Simulation summary

* InGaS2 (P3m1), sheet, 2 layers: PBE+D2 calculated smallest valence-to-conduction band gap at the same k-point 1.563 eV
* Sn<sub>2</sub>GeSeTe<sub>2</sub>(010) slab (P2<sub>1</sub>/m), 8.7-Å-thick slab: HSE06@PBE calculated smallest valence-to-conduction band gap at the same k-point 1.080 eV
* thenardite (Na<sub>2</sub>SO<sub>4</sub>) (Fddd), (001) surface plane, 6.2-Å-thick slab: HSE06@PBE calculated smallest valence-to-conduction band gap at the same k-point 6.358 eV
* InScAl<sub>2</sub>O<sub>6</sub>(010) slab (P2<sub>1</sub>/c), 5.1-Å-thick slab: PBEsol calculated smallest valence-to-conduction band gap at the same k-point 2.151 eV
* β-ThCl<sub>4</sub>(110) slab, 17.9-Å-thick slab: HSEsol calculated smallest valence-to-conduction band gap at the same k-point 5.242 eV
* Hf<sub>2</sub>TiSnS<sub>8</sub> (P2/m): HSE06 calculated smallest valence-to-conduction band gap at the same k-point 1.365 eV
* CdSe, (110) surface slab, about 9 Å thick, with tellurium in place of the outermost selenium: PBE calculated smallest valence-to-conduction band gap at the same k-point 1.217 eV
* InGa<sub>2</sub>AlP<sub>4</sub>(010) slab (Cm), 3.9-Å-thick slab: r²SCAN calculated smallest valence-to-conduction band gap at the same k-point 2.413 eV
* MgHg<sub>2</sub>Te<sub>3</sub>(100) slab (I-4m2), 6.9-Å-thick slab: HSE06@PBE calculated smallest valence-to-conduction band gap at the same k-point 1.692 eV
* ordered Cd<sub>0.5</sub>Hg<sub>0.5</sub>Te(11-20) slab (P3m1), 9.2-Å-thick slab: HSEsol calculated smallest valence-to-conduction band gap at the same k-point 1.766 eV
* SiS<sub>2</sub> (P2<sub>1</sub>/c), two-dimensional structure, 2L: HSE06@PBE calculated smallest valence-to-conduction band gap at the same k-point 4.400 eV
* In<sub>3</sub>P<sub>2</sub>As(100) slab (Imm2), 6.3-Å-thick slab: HSE06@PBE calculated smallest valence-to-conduction band gap at the same k-point 1.528 eV
* wurtzite AlN(10-10) slab (P6<sub>3</sub>mc), 10.8-Å-thick slab: HSE06@PBE calculated smallest valence-to-conduction band gap at the same k-point 3.969 eV; vs lab value: bulk AlN (wurtzite, P63mc): band gap = 6.2 eV (298 K)
* zincite (ZnO), (10-10) surface plane, 11.2-Å-thick slab: HSE06 calculated smallest valence-to-conduction band gap at the same k-point 2.488 eV; vs lab value: bulk ZnO (P63mc): band gap = 3.44 eV
* ordered CdS<sub>0.5</sub>Se<sub>0.5</sub>(11-20) slab (P3m1), 6.4-Å-thick slab: HSE06@PBE calculated smallest valence-to-conduction band gap at the same k-point 2.629 eV
* CaMg<sub>2</sub>Sb<sub>2</sub>(0001) slab (P-3m1), 7.5-Å-thick slab: PBEsol calculated smallest valence-to-conduction band gap at the same k-point 1.625 eV
* ilmenite-type LiNbO3 (R-3): HSE06@PBE calculated smallest valence-to-conduction band gap at the same k-point 5.927 eV; vs lab value: LiNbO3 (R3c): smallest direct gap = 4.12 eV (optical absorption)
* HfZrS<sub>2</sub>Se<sub>2</sub> (Cm), two-dimensional structure, 2L: HSE06@PBE calculated smallest valence-to-conduction band gap at the same k-point 1.404 eV
* ZrPtS<sub>2</sub>Se<sub>2</sub> (Pm), two-dimensional structure, 1-layer: HSE06@PBE calculated smallest valence-to-conduction band gap at the same k-point 1.589 eV
* CdO (Fm-3m), (001) surface, 7.1 Å film: r2SCAN+D3(BJ) calculated smallest valence-to-conduction band gap at the same k-point 1.610 eV; vs lab value: bulk CdO (rock salt, Fm-3m): smallest direct gap = 2.3 eV
* AsPS<sub>3</sub> (P2<sub>1</sub>/c), two-dimensional structure, 2L: PBE+D3(BJ) calculated smallest valence-to-conduction band gap at the same k-point 2.129 eV
* BiSI(010) slab (Pnma), 6.2-Å-thick slab: HSE06@PBE calculated smallest valence-to-conduction band gap at the same k-point 2.403 eV; vs lab value: bulk BiSI (Pnma): smallest direct gap = 1.63 eV (room-temperature photoluminescence peak)
* 3C-SiC(110) slab (F-43m), H-terminated 7.7 Å slab: HSE06@PBE calculated smallest valence-to-conduction band gap at the same k-point 3.144 eV; vs lab value: bulk SiC (cubic, F-43m): smallest direct gap = 6.0 eV (300 K)
* In<sub>3</sub>PAs<sub>2</sub>(11-20) slab (P3m1), 8.5-Å-thick slab: HSE06 calculated smallest valence-to-conduction band gap at the same k-point 1.683 eV; vs lab value: bulk In3PAs2 (alloy, F-43m): band gap = 0.7 eV (0 K, transmission edge and photoluminescence)